Calculated properties

HSE06+D3 run on BiCuI4 [Imma] finished: computed least direct gap = 1.94 eV, density = 6.12 g/cm³, energy above competing phases = 57 meV/atom
r2SCAN+rVV10 run on trigonal K3ErV2O8 (remark: 4f moments left out) finished: net magnetic moment = 0.0 μB per atom
PBE run on hexagonal NiNbSe2 [P63/mmc, No. 194] finished: shear modulus = 51 GPa, Young's modulus = 134 GPa
HSE06 run on tetragonal Ba7O2(O2)5 [I4mm, No. 107] finished: computed band gap = 2.1 eV
r2SCAN+rVV10 run on trigonal BiNb2S4 [P-3m1, No. 164] finished: density = 6.25 g/cm³, energy above competing phases = 107 meV/atom, cohesive energy = 5.06 eV/atom, states at Fermi level = 0.50 per eV per atom
LDA run on Na3Cd2Bi3 [Cmcm] finished: density = 6.73 g/cm³, states at Fermi level = 0.128 per eV per atom
HSE06's gap, shifted by Allen-Heine-Cardona theory (PBEsol) and a learned potential's expansion (of a structure that only it relaxed) run on cubic cadmium(II) telluride finished: computed band gap at 300 K = 1.49 eV [experiment: band gap 1.47 eV (300 K)]
r2SCAN+U run on FeVO4 [Cmcm] finished: spin polarisation of a current along its best direction = 0.0 %, largest altermagnetic splitting = 0.00 eV, mean altermagnetic splitting = 0.000 eV, lead of the best altermagnetic order over the best other = -2.8 meV per magnetic atom
G₀W₀@r2SCAN run on MgSiF6 [R-3] finished: least direct gap by G0W0 from r2SCAN = 13.75 eV, excess of the least direct gap over the band gap by G0W0 from r2SCAN = 0.00 eV
r2SCAN run on triclinic LiCoO2 (lithium cobalt dioxide) [P-1, No. 2] finished: largest atomic moment = 2.64 μB, magnetisation = 0.29 T, lead of parallel spins over the best other order = 9 meV per magnetic atom
HSE06 run on triclinic Li7Cd4Al2P7 [P1, No. 1] finished: computed band gap = 2.1 eV
r2SCAN+rVV10 run on LaPtAu [Pnma] finished: states at Fermi level = 0.387 per eV per atom
PBE run on La3Au3Sb4 [I-43d] finished: volume = 27 Å³ per atom
r2SCAN+rVV10 run on orthorhombic YAsS [Pnma, No. 62] finished: density = 5.27 g/cm³, energy above competing phases = -82 meV/atom, cohesive energy = 5.33 eV/atom, states at Fermi level = 0.01 per eV per atom
r2SCAN run on tetragonal BaLaNiO4 [P4/mmm, No. 123] finished: density = 6.75 g/cm³, energy above competing phases = 52 meV/atom, cohesive energy = 5.69 eV/atom, states at Fermi level = 0.13 per eV per atom
r2SCAN run on trigonal Ba3MgPa2O9 [P-3m1, No. 164] finished: formation energy = -3.5 eV per atom
r2SCAN+D4 run on orthorhombic SbCl3 (antimonous chloride) [Pnma, No. 62] finished: formation energy = -1.1 eV per atom [experiment: formation enthalpy -382 kJ/mol (298 K)]
PBE run on Sc2Hf5O13 [P1] finished: density = 8.56 g/cm³, cohesive energy = 7.49 eV/atom
RPBE run on hexagonal TiNiSi [P-62m, No. 189], compare: structure finished: volume in RPBE = 13.51 Å³ per atom, formation energy in RPBE = -0.782 eV per atom, largest moment on an atom in RPBE = 0.00 μB [experiment: TiNiSi (Pnma): volume 13.19 Å³/atom (diffraction)]
HSE06 run on K2Ba2OTe2 [I4/mmm] finished: computed least direct gap = 2.85 eV
r2SCAN run on rhombohedral KIrF7 [R3, No. 146] finished: computed band gap = 0.1 eV
r2SCAN+U run on orthorhombic GdTiO3 finished: volume = 12 Å³ per atom
r2SCAN+rVV10 run on Mg4CrAsSe3 [P4/nmm] finished: volume = 19 Å³ per atom
r2SCAN run on rhombohedral Mn3Ni4Al [R-3m, No. 166] finished: largest atomic moment = 3.77 μB, magnetisation = 1.73 T, size of the spin polarisation at Fermi level = 54 %, lead of parallel spins over the best other order = 18 meV per magnetic atom